Q: What does rev-vdW-DF2 give for VWPd intermetallic (space group P4/nmm)?
A: The calculated band gap is 0.00 eV.

Task: estimate the PET-MAD-S 1.6 (machine-learned potential) result for the (101) facet of Ba3Sr4 intermetallic (space group I4/mmm) (14.2 Å film).
Answer: surface formation energy 0.38 J m-2

Q: What does rVV10 give for SnB2O3F2 (space group P31m)?
A: The min. optical phonon freq. at Γ (imag. as negative) is 114.5 cm^-1.

Task: estimate the r²SCAN result for the (110) facet of FeCo5 intermetallic (space group P4/mmm) (3.5 Å film).
Answer: DOS near E_F (about ±0.2 eV) 0.806 states/eV per atom, spin polarisation in the vicinity of the Fermi level -65.49 % and largest single-site spin moment (m_max) 3.077 μ_B

Q: What does MVS give for the (110) facet of VN (vanadium nitride) (space group I4_1md) (5.6 Å film)?
A: The work function Φ is 3.03 eV.
In the lab, VN (Fm-3m) shows a work function of 3.56 eV.

Task: estimate the r²SCAN result for the (11-20) surface of ZnInAsSe (space group R3m) (16.7 Å film).
Answer: surface formation energy 0.45 J m-2

Q: What does MACE-MPA-0 (machine-learned potential) give for a neutral missing copper atom (v_{Cu}) (next to 5 Al, 2 Cu and 3 Pt) in Pt2Cu3Al4 intermetallic (space group P2/m) (36-atom cell, from the pure elements)?
A: The formation energy E_f is 0.45 eV.

Q: What does vdW-DF-cx give for a (100) film of Sc2Co2Zn (about 10 Å thick (on the ordered crystal's own axes))?
A: The work function Φ is 3.20 eV.

Q: What does mBEEF give for ordered Si0.5Ge0.125Sn0.375 (space group Cmm2)?
A: The DOS near E_F (about ±0.4 eV) is 0.034 states/eV per atom.

Task: estimate the LDA result for a neutral missing phosphorus atom (v_{P}) in BaFeP (barium iron phosphide) (space group P4/nmm) (24-atom cell, from the pure elements) (remark: doubtful: it includes the strain energy of another functional's geometry).
Answer: formation energy E_f 5.59 eV

Task: estimate the EAM (force field) result for Ti2Ta5 (space group I4/mmm) (remark: without LO-TO splitting).
Answer: highest-frequency Γ mode without LO–TO splitting 245 cm^-1

Q: What does SevenNet-l3i5 (machine-learned potential) give for Heusler TiFe2Si?
A: The incompressibility is 247 GPa.

Q: What does PBEsol give for Na2LiNb3Rh3In3 (space group Imm2) (remark: doubtful)?
A: The direction-averaged hole mass m_h (harmonic mean) is 0.333 m₀.

Q: What does PBEsol give for the (101) facet of Nb5Cr4Al intermetallic (space group P4/mmm) (12.2 Å film)?
A: The surface formation energy is 2.78 J m-2.

Task: estimate the PBEsol result for the (001) facet of Cr2ZrS4 (chromium zirconium sulfide) (space group C2/m) (5.4 Å film).
Answer: average nearest-neighbor distance ⟨d_NN⟩ 2.353 Å, slab thickness between the outermost nuclei 3.066 Å and minimum interatomic distance 2.261 Å

Q: What does PBEsol give for a neutral Hg vacancy in MnHgSe2 (space group P63/mmc) (32-atom cell, from the pure elements)?
A: The formation energy E_f is 0.20 eV.

Task: estimate the r²SCAN+D3(BJ)-ATM result for neutral interstitial nitrogen (N_{i}) in ordered Sc0.625In0.375N (space group Fmm2) (48-atom cell).
Answer: cell spin magnetic moment 1 μ_B and largest single-site spin moment (m_max) 0.209 μ_B

Q: What does LDA give for Mg3Au2Zn2 intermetallic (space group Cmmm) (remark: doubtful: it includes the strain energy of another functional's geometry)?
A: The formation energy per atom is -0.36 eV atom⁻¹.

Task: estimate the HSE06 result for Ti4Al7Ge (space group C2) (middle pair) (remark: doubtful: it includes the strain energy of another functional's geometry).
Answer: pairwise interaction energy ΔE_int (positive = repulsive) 0.082 eV

Task: estimate the HSE06 result for the (110) facet of Ir3InAl2 intermetallic (space group P4/mmm) (6.3 Å film).
Answer: calculated band gap 0.00 eV

Task: estimate the HSE06 result for B substituting for Cu (5-fold site) in α-Cu3V2O8 (space group P-1) (1-in-6 replacement) (remark: doubtful: it includes the strain energy of another functional's geometry).
Answer: substitutional energy -2.29 eV

Q: What does r²SCAN give for the HgAsP (11-20) surface (space group P3m1) (7.0 Å film)?
A: The VBM depth below vacuum is 4.80 eV.

Task: estimate the MVS result for the B2CS (110) surface (space group I-42d) (8.8 Å film).
Answer: calculated band gap 1.25 eV

Task: estimate the r²SCAN+rVV10 result for the (001) facet of IrNi intermetallic (space group I4_1/amd) (5.6 Å film).
Answer: work function Φ 5.43 eV

Q: What does mBEEF give for GaAlNAs (space group Pmn2_1)?
A: The DOS near E_F (about ±0.4 eV) is 0.035 states/eV per atom.

Task: estimate the HSE06 result for the (10-10) surface of MgScGa (space group P63/mmc) (8.2 Å film).
Answer: work function Φ 3.88 eV

Q: What does r²SCAN give for a neutral missing calcium atom (v_{Ca}) in SrCa2LaNi intermetallic (space group P4/mmm) (30-atom cell)?
A: The average outward displacement of the defect's nearest neighbors is 0.078 Å and the maximum atomic displacement in the host lattice is 3.552 Å.

Q: What does r²SCAN give for LuPb2 intermetallic (space group I4/mmm)?
A: The unit-cell parameter a is 3.898 Å, the lattice constant c is 11.04 Å, the crystal density is 11.66 g cm⁻³, the average nearest-neighbor distance ⟨d_NN⟩ is 3.283 Å and the minimum interatomic distance is 3.283 Å.
Experimentally, it has a = 3.706, c = 13.12 Å (diffraction).

Task: estimate the optB88-vdW result for the (010) surface of Sr4RhAg (space group C2/c) (14.4 Å film).
Answer: work function Φ 1.39 eV

Task: estimate the MACE-MPA-0 (machine-learned potential) result for Cl substituting for Se (site 3 of 3) in TaPtSSe3 (space group P3m1) (1 in 12) (remark: doubtful: it includes the strain energy of another functional's geometry).
Answer: substitutional energy 0.06 eV

Q: What does HSE03 give for the (100) facet of TiV5 intermetallic (space group Cmmm) (4.3 Å film)?
A: The DOS near E_F (about ±0.2 eV) is 0.844 states/eV per atom.

Task: estimate the LDA result for the (010) surface of Zr5C4N (space group Immm) (9.3 Å film).
Answer: work function Φ 3.82 eV